AgSnSb in P3m1, +0.5% biaxial strain in the (0001) plane by vdW-DF-C09 (remark: doubtful: it relaxed to a cell whose proportions differ from the given one's by over 8%) → cell volume per atom 25 Å³ per atom
Hg3Se5TeZn3 in P3m1 by MACE-MPA-0 (machine-learned potential) → polycrystalline shear modulus in the Voigt-Reuss-Hill approximation 15.71 GPa, Young's modulus (Voigt–Reuss–Hill average) 42.12 GPa, C11 66.44 GPa, C12 31.25 GPa, C13 29.03 GPa, C33 86.77 GPa
CHf3Si in Cmcm, biaxially strained by -2.4% in the (001) plane by DFT-r2SCAN → largest Hf–ligand distance in the first coordination shell 2.273 Å, strain along the (001) plane normal 1.599 %
NbV4Zr in Cm by DFT-r2SCAN → density ρ 6.820 g/cm^3, average nearest-neighbor distance ⟨d_NN⟩ 2.647 Å, a-axis length 10.35 Å, b-axis length 10.16 Å, lattice parameter c 8.750 Å, angle β between the conventional lattice vectors a and c 124.8 degrees
Cl5NiTl2 in I4mm by DFT-r2SCAN → orientationally averaged effective hole mass (harmonic average) 2.275 m0, polycrystalline shear modulus in the Voigt-Reuss-Hill approximation 3.04 GPa, Young's modulus (Voigt–Reuss–Hill average) 8.64 GPa, C11 25.30 GPa, C12 12.53 GPa, C13 15.15 GPa
C16H11ClO in P1, biaxially strained by +1% in the (001) plane by PET-MAD-S 1.6+D3(BJ) (machine-learned potential) → cell volume per atom 10 Å³ per atom [lab value: unstrained C16H11ClO (P1): volume 10.22 Å³/atom (100 K, diffraction)]
MoSe8Sn3, 2D sheet by PBEsol+SOC (remark: not the ground state) → DOS near E_F (about ±0.2 eV) 0.368 states/eV per atom, maximum spin magnetic moment on a single atom 0.610 Bohr magnetons, largest orbital moment magnitude on any atom 0.013 Bohr magnetons
IrPb in P63/mmc by HSE03 → DOS near E_F (about ±0.2 eV) 0.361 states/eV per atom, Fermi-surface average of v_F 8.186 10⁵ m/s
C5Ge6Si5 in Cm, at p = 6 GPa by DFT-r2SCAN → DOS near E_F (about ±0.4 eV) 0.199 states/eV per atom
Se5V2 in Pmmn by vdW-DF-cx (remark: doubtful: the gap is so narrow that the bands may be inverted) → effective mass of electrons 0.90 m0
O3Sc2Y in P-3m1 by MACE-MPA-0 (machine-learned potential) → bulk modulus B_0 177 GPa
Ge2SSe in Pmc2_1 by GLLB-SC (remark: doubtful) → orientationally averaged effective hole mass (harmonic average) 1.642 m0
Al5AsIn2P6 in R3m by DFT-r2SCAN → cell volume per atom 22 Å³ per atom
CFN in Pmmn by HSE06+D3 → effective mass of electrons 0.72 m0
Fe4GaIr2Sn in P-4m2 by PET-OMat-S (machine-learned potential) → ΔH_f -0.1 eV/atom
Ga4AlAs5 in I-4 by DFT-r2SCAN → theoretical E_g^dir 1.283 eV [lab value: Al0.2Ga0.8As (alloy, F-43m): band gap 1.76 eV (film, low temperature, -400 mV bias, photocurrent onset)]
Fe5Sn in P4/mmm by LDA (VWN) → DOS near E_F (about ±0.2 eV) 0.839 states/eV per atom, spin polarisation near the Fermi level -28.94 %, maximum spin magnetic moment on a single atom 2.578 Bohr magnetons
AsFCl2 in Cm, at 2 GPa by rev-vdW-DF2 → orientationally averaged effective hole mass (harmonic average) 1.383 m0
MgTe7Zn6 in R3m by DFT-PBEsol → cell volume per atom 29 Å³ per atom
Ge3Lu4 in I-43d, at p = 1.5 GPa by DFT-PBEsol (remark: doubtful: the average over energy may be far from the value at the Fermi level itself, and can even change the other way) → DOS near E_F (about ±0.4 eV) 0.357 states/eV per atom
WPt6Ga in P4/mmm by DFT (LDA) → ΔH_f -0.3 eV/atom
C6H15Cl3CuN2O in Pna2_1, at p = 0.5 GPa by r2SCAN+D3(BJ) → lowest zone-center optical phonon frequency (negative if imaginary) 37.85 1/cm
AlMg3Pd4 in I4/mmm by r2SCAN+SOC (remark: doubtful: it includes the strain energy of another functional's geometry) → ΔH_f -0.8 eV/atom
ClGdO in P4/nmm by DFT-PBEsol → cell volume per atom 17 Å³ per atom